[PBEsol] CaC4O4 (space group I41/amd), +1.6% uniaxial strain along [100] (remark: doubtful): hole conductivity effective mass (directional harmonic mean) = 2.887 mₑ
[LDA] ordered Ga0.75Al0.25N (space group #156), +1.6% uniaxial strain parallel to [0001]: electron effective mass = 0.21 mₑ
[PBEsol] AuCu3-type YTl3 (space group #221): volume per atom = 25.5 Å³ per atom [experimental value: volume 25.71 Å³/atom (diffraction)]
[PBEsol] Ga3P2As (space group #71): volume per atom = 17.2 Å³ per atom
[r²SCAN] In4SnSb2Se (space group #40): crystallographic density D_x = 5.452 g/cm^3, average nearest-neighbor distance = 2.787 angstrom, unit cell dimension a = 9.257 angstrom, unit cell dimension b = 9.252 angstrom, cell length c = 12.81 angstrom
[r2SCAN+D3(BJ)] ordered W0.25Mo0.75S0.25Se1.75 (space group #6): computed lowest direct band-gap energy E_dir = 1.251 eV
[HSE06] CaTl2MoWO8 (space group #160): ΔH_f = -2.02 eV per atom
[r2SCAN+rVV10] GeSn2Zn3O6 (space group #99): electron effective mass = 0.64 mₑ